Formula; Space group; System; Method; Remark; Result; observed
Mn₄CaO₈; R-3m; -; GGA-PBEsol; -; "density of states within about 0.4 eV of the Fermi level 0.392 states/eV per atom; spin polarisation near the Fermi level -98.57 %; largest spin moment on one atom 2.121 μB"; -
Co4Cu3Al7; P3m1; +0.8% uniaxial strain along [11-20]; EAM (force field); doubtful: it relaxed to a cell whose proportions differ from the given one's by over 8%; volume 14 Å³ per atom; -
CuNa₂F₄; P2₁/c; -; r²SCAN; -; volume 12 Å³ per atom; volume 12.26 Å³/atom (diffraction)
monoclinic hafnium dioxide; -; biaxial ε_∥ = +1%, (001) plane; GGA-PBE; doubtful; longest distance from O to its first shell of neighbours 2.280 Å; -